Compound & Symmetry & Case & Method & Remark & Calculated band gap [eV] & measured \\
\hline
Ni$_5$In$_3$ & No. 65 & biaxially strained by +0.8% in the (010) plane & HSE06 & - & 0.00 & - \\
SrPd$_3$Au$_2$ & No. 191 & - & SCAN & - & 0.00 & - \\
FeRhPt4 & Amm2 & on the lattice of FeRhNi4 & PBEsol+DMFT & - & 0.00 & - \\
SrAuAs & No. 187 & (0001)-plane biaxial strain: +2.4%, cell clamped out of plane & r2SCAN+SOC & - & 0.00 & - \\
PbSnO$_3$ & No. 140 & biaxially strained by +1.5% in the (001) plane & LAK & - & 2.48 & unstrained PbSnO3 (Fd-3m): band gap 2.8 eV (powder, UV-vis diffuse reflectance) \\
YSe & No. 186 & - & r2SCAN & - & 0.00 & YSe (Fm-3m): band gap 0 eV (a metal, no gap) \\
TaSn$_3$S$_7$Te & No. 156 & - & HSE06+D3(BJ) & - & 0.00 & - \\
InAl$_2$P$_3$ & No. 12 & external pressure of 1 GPa & optB86b-vdW & - & 0.55 & - \\
Na$_2$Ba$_2$UO$_2$S$_4$ & No. 2 & - & rSCAN & - & 1.39 & - \\
Lu$_6$Se$_5$ & No. 12 & (001)-plane biaxial strain: +1.6%, cell clamped out of plane & r2SCAN & - & 0.00 & - \\
HfTa3 & Fm-3m & - & HSE06 & - & 0.00 & - \\
LiFeHfSnO$_6$ & No. 146 & - & TASK & not the ground state & 2.38 & - \\